Computed values

## ScLiSTe (Pmm2, orthorhombic), -3% (001) biaxial strain
BLYP results
theoretical direct band gap: 0.309 eV

## Sn2K2AsSb (P3m1, trigonal), uniaxial strain ε = +2% along [1-100]
GW (G0W0 from PBE) results
remark: doubtful: the step to a band edge, which was taken from another method's bands, may not hold here
theoretical direct band gap: 0.411 eV

## Ga3NiEu (Pm-3m, cubic)
PBE+U results
volume per atom: 18 A^3/atom

## omega-Ti, uniaxial strain ε = -0.5% along [11-20]
LDA results
density of electronic states g(E) within roughly 0.2 eV on either side of the Fermi level: 1.032 states/eV per atom
avg. Fermi velocity vF: 2.226 10⁵ m/s

## Mo3W2TaC6 (P3m1, trigonal), -0.75% (0001) biaxial strain
PET-MAD-S 1.6 (machine-learned potential) results
elastic strain energy: 2.359 meV/atom
mean in-plane normal stress in the tension-positive convention: -4.772 GPa

## AgHf2 (I4/mmm, tetragonal), at 1.5 gigapascals
RPBE results
theoretical VBM–CBM gap: 0.0 eV

## NbTaN2 (P3m1, trigonal)
r2SCAN results
remark: doubtful: it includes the strain energy of another functional's geometry
ΔHf: -0.9 eV per atom

## InSc7N8 (P2/m, monoclinic)
PBE results
direction-averaged hole mass mh (harmonic mean): 0.431 m_e

## Sn4SiGe5 (Imm2, orthorhombic), uniaxial strain ε = +3% along [010]
rSCAN results
density of electronic states g(E) within roughly 0.2 eV on either side of the Fermi level: 0.073 states/eV per atom

## Pb2SSe, 2D sheet, uniaxial strain εyy = -2%, y in-plane and ⊥ shortest lattice vector
PBE results
unit-cell edge length a: 4.368 angstrom
unit cell dimension b: 4.287 angstrom
average nearest-neighbor distance: 2.762 angstrom
height difference Δz between the highest and lowest atoms: 2.815 angstrom
smallest first-neighbour distance of sulfur: 2.706 angstrom
longest S bond length in the first coordination shell: 3.167 angstrom

## TaNb3C3Si (P3m1, trigonal)
r2SCAN results
volume per atom: 13 A^3/atom

## AlGa3SbPAs2 (Pm, monoclinic)
PBE0@PBE results
theoretical VBM–CBM gap: 1.8 eV

## W4Se7Te (P3m1, trigonal), -1.2% (0001) biaxial strain
GFN1-xTB (tight binding) results
lowest optical-branch frequency at the BZ center (negative for an imaginary mode): 17.20 1/cm

## Ta2O5 (Cmmm, orthorhombic), uniaxial strain ε = +1% along [010]
PBEsol results
remark: without LO-TO splitting
highest optical phonon frequency at Γ: 826 1/cm

## Sn2TiS4Se2, 2D sheet
r2SCAN results
remark: doubtful
electron band mass: 1.40 m_e

## CoTe2 (P-3m1, trigonal)
rev-vdW-DF2 results
volume per atom: 22 A^3/atom
experiment: CoTe2 (Pnnm): volume = 21.60 Å³/atom (diffraction)

## NaKH2Te2 (Pm, monoclinic)
MACE-MPA-0 (machine-learned potential) results
volume per atom: 29 A^3/atom

## HgCdSTe (P3m1, trigonal), uniaxial strain ε = +0.5% along [0001]
Stillinger-Weber (force field) results
remark: without LO-TO splitting
highest optical phonon frequency at Γ: 328 1/cm

## cubic SrTiO3 (Pm-3m), at 4 GPa
WC results
volume per atom: 12 A^3/atom
experiment: SrTiO3 (Pm-3m) at ambient pressure: volume = 11.85 Å³/atom (diffraction)

## Cd3Mg2Se4Te (Cm)
PBE results
theoretical direct band gap: 1.038 eV

## rocksalt InN
PBE results
remark: doubtful
density of electronic states g(E) within roughly 0.2 eV on either side of the Fermi level: 0.013 states/eV per atom

## ScGe2SbTe5 (P3m1, trigonal)
B3LYP results
remark: doubtful: the step to a band edge, which was taken from another method's bands, may not hold here
theoretical VBM–CBM gap: 1.1 eV

## MnAu (Pm-3m), +0.5% uniaxial strain along [001]
vdW-DF results
net magnetization: 0.0 Bohr magnetons per atom

## Al2AsSb (R3m, rhombohedral)
PBE+D3 results
remark: without LO-TO splitting
highest optical phonon frequency at Γ: 356 1/cm

## SiMoN2Br4 (Amm2)
rev-vdW-DF2 results
mass per unit volume: 3.162 g/cc
average nearest-neighbor distance: 2.014 angstrom
unit-cell edge length a: 5.675 angstrom
unit cell dimension b: 12.28 angstrom
c-axis length: 7.110 angstrom
mean first-shell distance at the Br site: 2.305 angstrom

## rocksalt KCl
PBEsol results
ΔHf: -2.0 eV per atom
experiment: formation enthalpy = -104.3 kcal/mol (298 K)

## MoWC (I-4m2, tetragonal)
PBE results
volume per atom: 12 A^3/atom

## AlB2-type VB2 (P6/mmm)
r2SCAN results
unit-cell edge length a: 2.987 angstrom
c-axis length: 3.018 angstrom
mass per unit volume: 5.167 g/cc
average nearest-neighbor distance: 1.914 angstrom
experiment: a = 2.998, c = 3.056 Å (C32, V-rich), density = 5.05 g/cm³

## CaCO3 (Pnma, orthorhombic), +1.6% (001) biaxial strain
PET-OMat-S (machine-learned potential) results
volume per atom: 13 A^3/atom
experiment: unstrained CaCO3 (Pnma): volume = 11.35 Å³/atom (diffraction)

## tetragonal WSi2
PET-OMAD-S (machine-learned potential) results
volume per atom: 13 A^3/atom
experiment: volume = 13.48 Å³/atom (diffraction)

## BAlNP (P3m1, trigonal)
LDA+SOC results
density of electronic states g(E) within roughly 0.2 eV on either side of the Fermi level: 0.270 states/eV per atom

## PtRb2I6 (Fm-3m, cubic)
r2SCAN results
mass per unit volume: 5.088 g/cc
average nearest-neighbor distance: 2.990 angstrom
unit-cell edge length a: 11.38 angstrom
Pt-site bond length averaged over the 6 nearest neighbours: 2.694 angstrom
experiment: a = 11.217 Å (diffraction)